Crystal  Space group  observed  Method  Volume [Å^3/atom]
Cu5Zn  P-62m  -  r²SCAN  12
La4O4BrCl3  P4mm  -  r²SCAN  20
LaAgTiO4  P4/nmm  volume 13.31 Å³/atom (diffraction)  r²SCAN  13
Cs2NaAmF6  Fm-3m  -  r²SCAN  19
MnCo6P4  P-6m2  -  r²SCAN  11
InCrSe2  R3m  -  r²SCAN  23
KGaSiO4  P31c  -  r²SCAN  15
SrFeTeO6  C2  -  r2SCAN+U  14